Computed values

1. V2MnFe (space group P4/mmm): DFT-PBEsol (remark: without LO-TO splitting) ω_max(Γ) 344 cm⁻¹
2. monoclinic Fe2GeSi (space group P2_1, monoclinic), (100) surface plane, 4.6-Å-thick slab: DFT-PBE specific surface energy 1.45 J m-2
3. B19 TiPt (space group Pmma), (100) surface, 13.7 Å film: DFT-PBEsol specific surface energy 2.07 J m-2
4. InTe, slab model of the (110) surface, with a thickness of about 11 Å: DFT-PBE (remark: doubtful) mean density of states in a window of roughly ±0.2 eV centred on E_F 0.498 states/eV per atom
5. zincblende GaP (space group F-43m, cubic): DFT-r2SCAN cell volume per atom 20.3 Å³/atom [observed: volume 20.24 Å³/atom (diffraction)]
6. wurtzite CdS (space group P6_3mc, hexagonal): HSE06@PBE calculated largest energy gap near the Fermi level 2.178 eV, calculated occupied-unoccupied gap 2.178 eV [observed: band gap 2.42 eV (bulk)]
7. Cs2CuNbSe4 (space group Fddd): DFT-PBE (remark: doubtful: it includes the strain energy of another functional's geometry) enthalpy of formation -0.98 eV per atom
8. orthorhombic Ta2ScLaO8 (space group C222, orthorhombic): WC (remark: doubtful: the cell and its end members may not have kept one structure) energy of mixing ΔE_mix (reference states: ScTaO4 and LaTaO4, both in space group I-4m2) 9.207 meV per atom